DFT (PBEsol) predicts that Cu<sub>2</sub>Al<sub>3</sub>GaO<sub>8</sub> in No. 166 has a bulk modulus of 193 GPa. HSE06 hybrid DFT gives AlCoF5 in Immm a largest spin moment on one atom of 2.719 μB. DFT (PBEsol) predicts that HfMoWC2 in R3m has a computed band gap of 0.0 eV. HISS predicts that BrF<sub>5</sub> in No. 36 has a computed band gap of 6.1 eV. PET-OMat-S (machine-learned potential) predicts that MnFe2Ni in I4/mmm (+2% biaxial strain in the (001) plane, other dimensions held) has a lowest optical phonon at the zone centre (negative if imaginary) of 184.5 cm⁻¹. LC-ωPBE gives AlN in Fm-3m a computed smallest direct gap of 13.13 eV. Experimentally, AlN (F-43m) has a smallest direct gap of 5.93 eV (film, spectroscopic ellipsometry). r²SCAN+D3(BJ)-ATM predicts that KSrRhH<sub>6</sub> in No. 216 ((110)-plane biaxial strain: +3%) has a static dielectric constant of 8. r²SCAN+D3(BJ) predicts that AlSBr in No. 156 has a density of 3.528 g/cm³, a mean distance to the nearest neighbour of 2.430 Å, a lattice constant a of 3.526 Å, a lattice constant c of 6.076 Å and a mean distance from the Al site to its 3 nearest neighbours of 2.312 Å. MACE-MPA-0 (machine-learned potential) predicts that Sc3CoAl3Si2 in P-62m has a bulk modulus of 111 GPa. r2SCAN meta-GGA gives PbGe<sub>3</sub>Si<sub>6</sub> in No. 44 (remark: without LO-TO splitting) a highest zone-center phonon of 475 cm-1. rVV10 predicts that Hf<sub>3</sub>Te<sub>5</sub>Se in No. 146 (in the Ti<sub>3</sub>Te<sub>5</sub>Se lattice) has a lowest optical phonon at the zone centre (negative if imaginary) of 68.83 cm⁻¹. SOGGA gives CsSnF<sub>2</sub>Br in No. 8 (remark: without LO-TO splitting) a highest zone-center phonon of 379 cm-1. DFT (PBEsol) predicts that HfCu<sub>3</sub>S<sub>4</sub> in No. 215 has a Poisson's ratio (Hill average) of 0.281, a longitudinal speed of sound in a polycrystal of 3.514 km/s, a transverse speed of sound in a polycrystal of 1.941 km/s and an elastic Debye temperature of 235.9 K. DD-RSH-CAM gives Rb2GeF2Cl4 in I4/mmm a computed smallest direct gap of 7.183 eV. r2SCAN meta-GGA gives MgCd<sub>2</sub>Hg<sub>2</sub>S<sub>5</sub> in No. 44 a volume of 25 Å³/atom. GFN1-xTB (tight binding) gives BeCu<sub>2</sub>BrCl<sub>3</sub> in No. 8 ((010)-plane biaxial strain: -0.8%) a computed band gap of 3.2 eV. DFT (PBEsol) predicts that FePtF<sub>6</sub> in No. 148 has a density of states within about 0.2 eV of the Fermi level of 0.292 states/eV per atom, a spin polarisation near the Fermi level of -99.98 %, a shear modulus (Hill average) of 23.09 GPa, a Young's modulus (Hill average) of 54.83 GPa, an elastic constant C11 of 52.39 GPa and an elastic constant C12 of -1.67 GPa. r²SCAN+rVV10 predicts that L12 CrPd<sub>3</sub> ([001] axis strained by -1.5%, remaining dimensions unchanged) has a computed band gap of 0.0 eV. r2SCAN meta-GGA gives spinel CdIn2O4 in Fd-3m a volume of 14 Å³/atom. Measurements on it find a volume of 13.75 Å³/atom (diffraction). r2SCAN meta-GGA predicts that Mg<sub>2</sub>Cd<sub>2</sub>SeS<sub>3</sub> in No. 1 has a static dielectric constant of 9. HSE06 hybrid DFT predicts that NbV<sub>5</sub> in No. 164 has a computed band gap of 0.0 eV. r2SCAN meta-GGA gives Rb<sub>3</sub>SeO<sub>4</sub>F in No. 215 a lowest optical phonon at the zone centre (negative if imaginary) of 27.07 cm⁻¹. DFT (PBEsol) predicts that Rb<sub>2</sub>SrOsO<sub>6</sub> in No. 225 (in the K<sub>2</sub>SrOsO<sub>6</sub> lattice) (remark: without LO-TO splitting) has a highest zone-center phonon of 847 cm-1. MACE-MPA-0 (machine-learned potential) predicts that B<sub>3</sub>N<sub>2</sub>P in No. 44 has an elastic Debye temperature of 970.9 K. WC gives Ba<sub>3</sub>Mg<sub>2</sub>Cu<sub>2</sub>P<sub>4</sub> in No. 164 a volume of 24 Å³/atom. MS0 predicts that InAl<sub>2</sub>GaAs<sub>2</sub>Sb<sub>2</sub> in No. 6 ((010)-plane biaxial strain: +0.75%) has a volume of 28 Å³/atom. r²SCAN+D3(BJ) predicts that InSbO4 in P21/c has a mean electronic relative permittivity of 4.130 and a long-wavelength refractive index (mean over directions) of 2.032. r2SCAN meta-GGA predicts that Ti<sub>2</sub>NbGe<sub>6</sub> in No. 21 has an electron-phonon coupling constant λ of 0.302 and an electrons' mean free path at 300 K of 9.727 nm. DFT (PBEsol) predicts that Ca<sub>2</sub>Co<sub>4</sub>B<sub>4</sub>ON in No. 65 has a bulk modulus of 199 GPa. LAK gives PbCl<sub>2</sub> in No. 11 ((100)-plane biaxial strain: +0.5%) a volume of 31 Å³/atom. In experiments on unstrained PbCl2 (Pnma), the volume is 25.91 Å³/atom (diffraction). TM gives BaMnGe in P4/nmm (-3% biaxial strain in the (100) plane, other dimensions held) a magnetic moment of 1.2 μB/atom. HSE12 gives Ta4NiPd5 in Cmmm a density of states within about 0.2 eV of the Fermi level of 0.430 states/eV per atom.